DFT results

Au (Im3̄m, #229); DFT (PBE); average Fermi velocity: 13.98 10⁵ m/s
tetragonal PSn; DFT (PBE); lattice parameter a: 3.868 Å; c lattice constant: 6.077 Å; calculated density: 5.468 g/cm^3; mean NN distance: 2.637 Å; shortest P–X distance (X in the first shell): 2.637 Å; d_max from P to its first coordination shell: 2.764 Å [experiment: a = 3.831, c = 5.963 Å (GeP type, tetragonal, high-pressure phase quenched to ambient, powder X-ray diffraction), density = 5.68 g/cm³ (GeP type, tetragonal, high-pressure phase quenched to ambient, powder X-ray diffraction)]
Cd₃MgO₆Zn₂ (Cm, #8), (001) plane strained biaxially by -0.8%; DFT (PBE); computed band gap: 0.36 eV
ordered TiCl₁.₅Br₁.₅ (Pm, #6); DFT-LDA (remark: doubtful); D(E) averaged from about 0.4 eV below to about 0.4 eV above EF: 0.537 states/eV per atom
Gd₂LiO₆Ru (P2₁/c, #14); PBE+U; maximum site-projected spin moment: 6.840 μ_B
MnSe₂Zn (C2/m, #12); DFT (PBEsol); E_form: -0.33 eV atom⁻¹
Mo₃ReS₈ (Imm2, #44), uniaxial strain ε = -2.4% along [100]; PBE+D3(BJ); computed band gap: 0.00 eV
quartz (O₂Si) (P3₁21, #152), (0001) plane strained biaxially by +1.5%; non-SCC DFTB (tight binding); energy relative to the unstrained structure: 1.277 meV/atom; avg. in-plane stress (+ = tension): 1.074 GPa
cubic Al₃Ti; DFT (PBEsol); compression modulus: 112 GPa [experiment: Al3Ti (I4/mmm): bulk modulus = 97 GPa (ultrasonic pulse echo)]
PbSe₂Sn (Pmm2, #25); CHGNet 0.3.0 (machine-learned potential) (remark: doubtful); volume per atom: 28.9 Å3/atom
rock salt SbSn, uniaxial strain ε = -0.5% along [001]; SCAN; D(E) averaged from about 0.2 eV below to about 0.2 eV above EF: 0.434 states/eV per atom; average Fermi velocity: 14.18 10⁵ m/s; energy relative to the unstrained structure: 0.340 meV/atom; axial stress under uniaxial loading (tensile positive): -0.732 GPa
fcc Al; DFT-LDA; D(E) averaged from about 0.2 eV below to about 0.2 eV above EF: 0.401 states/eV per atom; average Fermi velocity: 15.13 10⁵ m/s
GeSb2Se4, sheet; rev-vdW-DF2; mean 2D Young's modulus: 83.69 N/m
ordered Hf₀.₇₅Zr₀.₂₅O₂ (Amm2, #38), uniaxial strain ε = -1% along [001]; DFT (PBE); d_max from O to its first coordination shell: 2.083 Å; mean transverse normal strain: 0.099 %
CaCdCo5Zn5 (P3m1); MACE-MPA-0 (machine-learned potential); minimum optical phonon frequency ω_min at the Γ point (imaginary modes negative): 26.66 cm⁻¹
AlNi₆Pd (P4/mmm, #123); DFT (PBEsol); net magnetization: 0.30 μB per atom
wurtzite AlP; r2SCAN+rVV10; minimum optical phonon frequency ω_min at the Γ point (imaginary modes negative): 109.4 cm⁻¹
CrN (I4/mmm, #139), (001) plane strained biaxially by +1%; DFT (PBE); net magnetization: 0.00 μB per atom
O₄SiZr (P2, #3); DFT (PBEsol); static k value: 6.7 [experiment: O4SiZr (tetragonal, I41/amd): static permittivity = 12]
SiGe (I-4m2); DFT (PBE); D(E) averaged from about 0.2 eV below to about 0.2 eV above EF: 0.376 states/eV per atom; average Fermi velocity: 13.03 10⁵ m/s
ClPSr (I4mm, #107); DFT (PBEsol); volume per atom: 28.3 Å3/atom
As₂CCa₃Ti (P6̄m2, #187); SevenNet-l3i5 (machine-learned potential) (remark: not the ground state); volume per atom: 22.8 Å3/atom
PdPtSi₄ (R3̄m, #166); RPBE; D(E) averaged from about 0.2 eV below to about 0.2 eV above EF: 0.457 states/eV per atom
GaIn₃SSe₃ (P3m1, #156), (0001) plane strained biaxially by +1.2%; PBE+D3(BJ); energy relative to the unstrained structure: 1.795 meV/atom; avg. in-plane stress (+ = tension): 0.981 GPa
Pt3CoSi4 (P21/m); DFT-LDA; volume per atom: 13.8 Å3/atom
BGeLiO₄ (I4̄, #82), +2.4% biaxial strain in (001), no Poisson relaxation; DFT (PBEsol); minimum optical phonon frequency ω_min at the Γ point (imaginary modes negative): 222.8 cm⁻¹
B4 OZn, uniaxial strain ε = -0.5% along [112̄0]; PBE0@PBE; computed band gap: 3.27 eV [experiment: unstrained OZn (P63mc): band gap = 3.37 eV (powder, 10 K, photoluminescence)]
CdSiN2 (P-6m2); PBE+D3(BJ); computed band gap: 0.00 eV
ordered HfS₁.₂₅Se₀.₇₅ (Cm, #8); SevenNet-0 (machine-learned potential); volume per atom: 24.2 Å3/atom
ordered NaMg₀.₅Cd₀.₅ (P6₃/mmc, #194); r2SCAN meta-GGA (remark: doubtful: it includes the strain energy of another functional's geometry); E_form: 0.01 eV atom⁻¹
C₂Co₃Mg₂Ni₃ (Pmmm, #47); MACE-MPA-0 (machine-learned potential); compression modulus: 153 GPa
pyrargyrite Ag3SbS3 (R3c), -1.6% biaxial strain in the (0001) plane; DFT (PBEsol); ε⊥ (normal to the (0001) plane): 2.780 %